| crystal | symmetry | case | experiment | functional | remark | result |
|---|---|---|---|---|---|---|
| Sb₂SeTe₂ | P1̄, #2 | neutral antisite Sb on the Te sublattice (site 1 of 3), 30 atoms per supercell | undoped Sb2SeTe2 (alloy, R-3m): band gap = 0.24 eV (300 K, infrared transmission) | HSE06+D3(BJ) | - | calculated widest gap near the Fermi level 0.444 eV; calculated gap between filled and empty levels 0.000 eV |
| strontium ruthenium aluminum oxide Sr₂RuAlO₆ | Fm3̄m, #225 | Ba at the Sr position, substituted fraction x = 1/8 | - | DFT-HSE06 | not the ground state | calculated widest gap near the Fermi level 1.793 eV; calculated gap between filled and empty levels 1.793 eV; net spin moment of the cell 12 μB; largest spin moment on one atom 2.062 μB |